rhombohedral CdRuPAs [R3m] was studied in DFT (LDA), where its density of states within about 0.2 eV of the Fermi level equals 0.715 states/eV per atom and its mean Fermi velocity equals 4.154 10⁵ m/s.
Within DFT-PBEsol, Y2VPO8 [I-4m2] (-2% biaxial strain in the (001) plane) is found to have a volume of 12.2 Å³/atom.
Within GW (G₀W₀@PBE), tetragonal lead titanium oxide (-0.75% (100) biaxial strain) is found to have a theoretical band gap of 3.44 eV.
Within GW (G₀W₀@PBE), 2H-copper indium oxide (under +3.6% shear between [11$\bar{2}$0] and [0001]) is found to have a theoretical band gap of 1.29 eV.
Within DFT-PBEsol, TiVO4 [I41md] is found to have a magnetic moment of 0.17 μB/atom.
Within LDA (VWN), orthorhombic titanium monosilicide [Cmmm] is found to have a density of states within about 0.2 eV of the Fermi level of 0.566 states/eV per atom.
θ-aluminium oxide (uniaxially strained by +2% along [001], zero transverse strain) was studied in PET-OMAD-S (machine-learned potential), where its energy relative to the unstrained cell equals 4.395 meV/atom and its uniaxial stress, positive in tension equals 7.390 GPa.
kagome LuMn$_{6}$Sn$_{6}$ (NSP calculation) was studied in DFT-r2SCAN (remark: doubtful: it includes the strain energy of another functional's geometry), where its energy relative to the ferromagnetic start equals 1049 meV per Mn atom.
Experiment gives WN (P-6m2) a volume of 10.23 Å³/atom (diffraction). hexagonal tungsten mononitride [P6$_{3}$/mmc] was studied in DFT-PBE, where its volume equals 10.2 Å³/atom.
rhombohedral ordered AlTe$_{0.5}$Se$_{0.5}$ [R3m] was studied in LDA (VWN), where its hole mass (harmonic mean over directions) equals 0.312 m_e.
When TiNiGe (NiTiSi type, Pnma) is measured, the density is 7.11 g/cm³ (293 K, X-ray density, X-ray diffraction). TiNiGe half-Heusler was studied in DFT-PBEsol, where its lattice constant a equals 5.592 Å, its density equals 6.808 g/cm³ and its mean distance to the nearest neighbour equals 2.421 Å.
B2 VRu [Pm-3m] (+2% biaxial strain in the (001) plane) was studied in DFT-PBE (remark: without LO-TO splitting), where its highest zone-center phonon equals 81 cm-1.